Formula  Space group  Case  Theory  Remark  Result  experimental value
barium yttrium zirconium oxide (Ba2YZrO6)  C2/m  biaxial ε_∥ = -2.4%, (001) plane  r2SCAN  -  lowest Γ-point phonon frequency excluding acoustic modes (imaginary reported as negative) 70.45 cm⁻¹  -
Cu-Sn compound CuSn4  Ccce  -  r2SCAN  -  lowest Γ-point phonon frequency excluding acoustic modes (imaginary reported as negative) 36.16 cm⁻¹  -
TiHfSi2C4  P3m1  -  r2SCAN+D3(BJ)  -  lowest Γ-point phonon frequency excluding acoustic modes (imaginary reported as negative) 44.66 cm⁻¹; mean electronic dielectric constant ε_∞ 11.04; orientationally averaged refractive index in the long-wavelength limit 3.323  -
Sc3Te2Se  P-3m1  -4.5% uniaxial strain along [0001], other dimensions held  HSE06  -  lowest Γ-point phonon frequency excluding acoustic modes (imaginary reported as negative) 109.3 cm⁻¹  -
aluminum arsenide (AlAs)  P4_2/mnm  under uniaxial strain of -3.6% in the [110] direction  PBEsol  -  lowest Γ-point phonon frequency excluding acoustic modes (imaginary reported as negative) 15.83 cm⁻¹; κ_l,avg (300 K) 18.80 W/m-K; κ_L perpendicular to c at 300 K 15.69 W/m-K; lattice thermal conductivity in the c direction at 300 K 25.02 W/m-K; average κ_L at 300 K (isotopically pure) 18.80 W/m-K  unstrained AlAs (F-43m): thermal conductivity = 91 W/(m K) (300 K, handbook value); unstrained AlAs (sphalerite, F-43m): thermal conductivity = 84 W/(m K) (300 K); unstrained AlAs (zincblende, F-43m): thermal conductivity = 91 W/(m K) (298 K)
cesium rubidium sodium sulfide (CsRbNa2S2)  P4mm  -  PBEsol  -  lowest Γ-point phonon frequency excluding acoustic modes (imaginary reported as negative) 58.55 cm⁻¹; κ_l,avg (300 K) 1.125 W/m-K; κ_L perpendicular to c at 300 K 1.290 W/m-K; lattice thermal conductivity in the c direction at 300 K 0.794 W/m-K; average κ_L at 300 K (isotopically pure) 1.126 W/m-K; mean electronic dielectric constant ε_∞ 3.846  -
Ga2Al2BN5  R3m  -  PBEsol  -  lowest Γ-point phonon frequency excluding acoustic modes (imaginary reported as negative) 104.2 cm⁻¹  -
Pt-Ag-Ga compound Pt2AgGa  I4/mmm  -  PBEsol  -  lowest Γ-point phonon frequency excluding acoustic modes (imaginary reported as negative) 94.05 cm⁻¹  -
vanadium copper nitride (VCuN)  P4/nmm  at p = 12 GPa  PBEsol  -  lowest Γ-point phonon frequency excluding acoustic modes (imaginary reported as negative) 96.68 cm⁻¹  -
MgZnSSe  P4/mmm  -  PBEsol  -  lowest Γ-point phonon frequency excluding acoustic modes (imaginary reported as negative) -90.34 cm⁻¹  -
Pd-Ni-Ag-Cu compound PdNi2AgCu2  Cmmm  -  HSE06  doubtful  lowest Γ-point phonon frequency excluding acoustic modes (imaginary reported as negative) -54.22 cm⁻¹  -
TiNbAl  P63/mmc  +1.2% shear strain between [11-20] and [1-100]  PBEsol  -  lowest Γ-point phonon frequency excluding acoustic modes (imaginary reported as negative) 116.5 cm⁻¹  -
LiIn2SbTe2  I-4m2  -  r2SCAN  -  lowest Γ-point phonon frequency excluding acoustic modes (imaginary reported as negative) 39.68 cm⁻¹  -
Sb2ScAlO6  R3m  sheared by +1.5% between the [1-100] and [0001] axes  PBEsol  -  lowest Γ-point phonon frequency excluding acoustic modes (imaginary reported as negative) 42.66 cm⁻¹; mean electronic dielectric constant ε_∞ 5.111; orientationally averaged refractive index in the long-wavelength limit 2.261  -
NbZrTa2Si2  I4mm  -  PBEsol  -  lowest Γ-point phonon frequency excluding acoustic modes (imaginary reported as negative) 124.7 cm⁻¹  -
Hf-Zr-Mo-Ir compound HfZrMoIr  F-43m  -  BEEF-vdW  -  lowest Γ-point phonon frequency excluding acoustic modes (imaginary reported as negative) 134.8 cm⁻¹  -
Mg7S3Te4  Imm2  -  MACE-MPA-0 (machine-learned potential)  -  lowest Γ-point phonon frequency excluding acoustic modes (imaginary reported as negative) 34.86 cm⁻¹  -
magnesium zinc oxide (MgZn4O5)  I4/mmm  biaxial ε_∥ = +0.75%, (100) plane  PBEsol  -  lowest Γ-point phonon frequency excluding acoustic modes (imaginary reported as negative) 88.42 cm⁻¹; κ_l,avg (300 K) 8.823 W/m-K; κ_L perpendicular to c at 300 K 9.459 W/m-K; average κ_L at 300 K (isotopically pure) 8.909 W/m-K  -
calcium platinum iron silicide (CaPtFeSi2)  I-4m2  -  HSE06  -  lowest Γ-point phonon frequency excluding acoustic modes (imaginary reported as negative) 172.5 cm⁻¹  -
Sn3TeS2Se3  P3m1  -  rVV10  -  lowest Γ-point phonon frequency excluding acoustic modes (imaginary reported as negative) 18.03 cm⁻¹  -
Sn2GeSiO8  Imm2  -  r2SCAN  -  lowest Γ-point phonon frequency excluding acoustic modes (imaginary reported as negative) 110.6 cm⁻¹  -
HgO2  Pa-3  at 10 GPa  r2SCAN  -  lowest Γ-point phonon frequency excluding acoustic modes (imaginary reported as negative) 15.49 cm⁻¹  -
Ta-Mo compound TaMo6  R-3m  biaxial ε_∥ = -1%, (0001) plane  MACE-MPA-0 (machine-learned potential)  -  lowest Γ-point phonon frequency excluding acoustic modes (imaginary reported as negative) 148.3 cm⁻¹  -
Ba3Ti2S7  I4/mmm  -  PET-OMat-S (machine-learned potential)  -  lowest Γ-point phonon frequency excluding acoustic modes (imaginary reported as negative) -114.3 cm⁻¹  -